Simulation summary

When SmBiO4 (No. 15) is calculated with r2SCAN, the static dielectric constant ε0 is 18.

When monoclinic gadolinium molybdate is calculated with r2SCAN, with HSE06's ε∞, the static dielectric constant ε0 is 12. Measurements on Gd2Mo3O12 (Pba2) find a static permittivity of 10 (298 K, constant stress).

When Ga4TiO8 (C2/m) is calculated with r2SCAN, the static dielectric constant ε0 is 37.

When Y3BiO6 (No. 148) is calculated with r2SCAN, the static dielectric constant ε0 is 26.

We ran HSE06 on Hf2GeSiO8 (No. 82) and found that its static dielectric constant ε0 is 15.

When clinoenstatite-type magnesium metagermanate is calculated with r2SCAN, the static dielectric constant ε0 is 8. Experiment gives MgGeO3 (Pbca) a static permittivity of 6.8 (polycrystal, microwave dielectric measurement).

We ran r2SCAN on Sr2Ti3O8 (C2/m) and found that its static dielectric constant ε0 is 80.

We ran HSE06 on Tb(SeO3)F (P21/m) and found that its static dielectric constant ε0 is 7.

When LaMoO4 (No. 15) is calculated with r2SCAN+U, with HSE06's ε∞, the static dielectric constant ε0 is 24.

When La8GaAl7O24 (No. 148) is calculated with HSE06, the static dielectric constant ε0 is 27.

We ran HSE06 on GeSi3O8 (P3221) and found that its static dielectric constant ε0 is 5.

When scandium carbodiimide (Sc2(CN2)3) (No. 167) is calculated with r2SCAN, the static dielectric constant ε0 is 11.